DFT results

| Crystal | Space group | Case | Method | Remark | Computed bandgap energy [eV] | experiment |
|---|---|---|---|---|---|---|
| CaF6Tc | No. 148 | - | LDA | - | 0.00 | - |
| Co2NiPdPt2 | No. 99 | under biaxial strain of +1.5% in the (001) plane | LDA | - | 0.00 | - |
| BiO2Y2 | No. 139 | [100] axis strained uniaxially by +3.6% | SCAN | - | 0.00 | unstrained BiO2Y2 (I4/mmm): band gap 0 eV (a metal, no gap) |
| GaAl6NAs6 | Cm | +2.4% uniaxial strain along [100] | PBEsol | doubtful: the gap is so narrow that the bands may be crossed or inverted | 0.10 | - |
| FeMoP2Sr | No. 119 | spin spiral, turn angle 120° | r²SCAN | - | 0.00 | - |
| cadmium metagermanate (CdGeO3) | No. 167 | - | HSE06+D3(BJ) | - | 2.81 | - |
| AlLa2O6Sc | No. 12 | - | HSE06 | - | 5.49 | - |
| LaCu2AsP | Cmmm | - | PBEsol | - | 0.00 | - |
| MgSeTe3Zn3 | No. 38 | - | HSE06 | - | 1.63 | - |
| TiW3Si2C6 | P3m1 | - | HSE06 | - | 0.00 | - |
| chromium gallium carbide MAX phase | - | under biaxial strain of -2% in the (0001) plane | optPBE-vdW | - | 0.00 | unstrained Cr2GaC (Cr2AlC type, P63/mmc): band gap 0 eV (a metal, no gap) |
| Hf3Ir6TiY2 | No. 71 | - | r2SCAN+SOC | - | 0.00 | - |
| Co2Ag2Cu3 | R3m | - | LDA | - | 0.00 | - |
| D8m pentatungsten trisilicide | - | under biaxial strain of +0.8% in the (110) plane | HSE06 | - | 0.00 | unstrained W5Si3 (I4/mcm): band gap 0 eV (a metal, no gap) |
| AlAsInP | No. 156 | with the lattice vectors of InAlPSb | HSE06 | - | 0.83 | - |
| O6SnSr2Zr | No. 12 | with the lattice vectors of Sr2ZrTiO6 | DSH | - | 7.69 | - |